First-principles data

1. ordered AlP0.75As0.25 (Amm2, #38), (010)-plane biaxial strain: -4.5%: PET-OMat-S (machine-learned potential) mean lattice thermal conductivity at 300 K 40.10 W/(m K), mean lattice thermal conductivity at 300 K with a single isotope of each element 40.10 W/(m K)
2. Ag2Y2Se3S (Cm, #8), at a pressure of 2 GPa: HISS calculated smallest direct gap 3.022 eV
3. Ge3Si (R3m), -1% biaxial strain in the (0001) plane: HSE12 volume 22 Å³/atom
4. Li2BaSe2 (I4/mmm, #139): DFT-PBEsol formation energy -1.6 eV/atom
5. Ru6GeSi2 (P-6, #174): AM05 formation energy -0.2 eV/atom
6. SrHN (Pnma): vdW-DF-cx formation energy -1.0 eV/atom
7. MgSn4Se5 (R-3m), +0.5% biaxial strain in the (0001) plane: DFT-HSE06 volume 26 Å³/atom
8. Pb5SeTe4 (C2/m), +2% biaxial strain in the (010) plane: TASK calculated band gap 1.5 eV
9. In2Ti6N (Fm-3m, #225): DFT-HSE06 (remark: without LO-TO splitting) highest zone-center phonon frequency 500 cm-1
10. ordered Zn0.5Cd0.5As2 (P2/m, #10): DFT-HSE06 calculated band gap 0.0 eV
11. HfPtAgCu (I-4m2), on the lattice of HfPtPdCu: DFT-PBEsol density of states within about 0.2 eV of the Fermi level 0.455 states/eV per atom, mean Fermi velocity 3.168 10⁵ m/s, Drude plasma energy (mean over directions) 3.308 eV, Drude plasma energy (in the basal plane) 3.695 eV, Drude plasma energy (along c) 2.349 eV, resistivity times mean free path, ρλ (mean over directions) 20.27 10⁻¹⁶ Ω m²
12. r-BS (R-3m, #166): N12-SX calculated band gap 3.1 eV; vs measured: band gap = 3.1 eV (rhombohedral layered r-BS, powder, 300 K, UV-visible absorption spectroscopy)
13. Zr3Lu (P-6m2, #187): DFT (LDA) volume 23 Å³/atom
14. Rb4Sr4AsPBi2 (I4mm, #107), fixed Cs4Sr4AsPBi2 cell: DFT-PBEsol calculated smallest direct gap 0.632 eV
15. Mo2Ru4AgAl (R-3m), -1.2% uniaxial strain along [0001]: TM volume 14 Å³/atom
16. ordered AgBr0.2I0.8 (I4/mmm, #139): DFT-r2SCAN lowest optical phonon at the zone centre (negative if imaginary) 16.74 cm⁻¹, mean electronic relative permittivity 6.200, long-wavelength refractive index (mean over directions) 2.490
17. CsCl-type AlNi: DFT-PBEsol density of states within about 0.2 eV of the Fermi level 0.416 states/eV per atom, mean Fermi velocity 6.968 10⁵ m/s
18. Pb3Zn2BaS6 (C2/m, #12): DFT-r2SCAN hole mass (harmonic mean over directions) 0.576 m_e
19. rhombohedral LaFeO3 (R-3c), -2.4% biaxial strain in the (0001) plane: PBEsol+SOC net magnetic moment 0.6 μB/atom; vs measured: unstrained LaFeO3 (orthorhombic perovskite, Pnma): saturation moment per atom = 0.0088 μB (single crystal, in a saturating field, weak ferromagnetic moment of canted antiferromagnet)
20. ZrSi (Fm-3m, #225): PET-OMAD-S (machine-learned potential) elastic Debye temperature 352.1 K
21. Al5In2As6Sb (R3m, #160), (0001) biaxial strain, ε_∥ = -2.25%, ε_⊥ = 0: vdW-DF3-opt2 calculated band gap 0.0 eV
22. In3N2P (P3m1, #156), uniaxial strain ε = +2% along [11-20]: DFT-PBEsol density of states within about 0.4 eV of the Fermi level 0.075 states/eV per atom, energy relative to the unstrained cell 2.496 meV/atom, uniaxial stress, positive in tension 2.124 GPa
23. ordered Ta0.5Nb0.5 (Fd-3m, #227): DFT-PBEsol elastic constant C44 49.96 GPa, Drude plasma energy (mean over directions) 9.032 eV, resistivity times mean free path, ρλ (mean over directions) 4.058 10⁻¹⁶ Ω m², Poisson's ratio (Hill average) 0.368, longitudinal speed of sound in a polycrystal 4.582 km/s, transverse speed of sound in a polycrystal 2.095 km/s
24. InAuZr (F-43m, #216), (111)-plane biaxial strain: -1.5%: PET-OMat-S (machine-learned potential) volume 22 Å³/atom
25. CdInPSe (R3m): DFT-PBEsol hole mass (harmonic mean over directions) 0.113 m_e, shear modulus (Hill average) 23.25 GPa, Young's modulus (Hill average) 61.64 GPa, elastic constant C11 95.27 GPa, elastic constant C12 42.03 GPa
26. Sr3OS2 (P-3m1): DFT (LDA) hole mass (harmonic mean over directions) 0.580 m_e, shear modulus (Hill average) 39.58 GPa, Young's modulus (Hill average) 99.18 GPa, elastic constant C11 110.0 GPa, elastic constant C12 45.55 GPa
27. SnCuPdZr (F-43m, #216): HSE12s (remark: without LO-TO splitting) highest zone-center phonon frequency 176 cm-1
28. GaBa5 (P4/mmm, #123): AM05 volume 51 Å³/atom
29. BaAg2SnS2Te2 (C2): DFT-PBEsol lowest optical phonon at the zone centre (negative if imaginary) -42.30 cm⁻¹
30. CaZnSi2 (R-3m): DFT-r2SCAN calculated band gap 0.0 eV
31. AlTiHf2C4 (Pmmm, #47): SevenNet-l3i5 (machine-learned potential) volume 12 Å³/atom
32. Au2Mg2Cs2Se3S (Cm, #8): TASK (remark: doubtful) hole mass (harmonic mean over directions) 0.621 m_e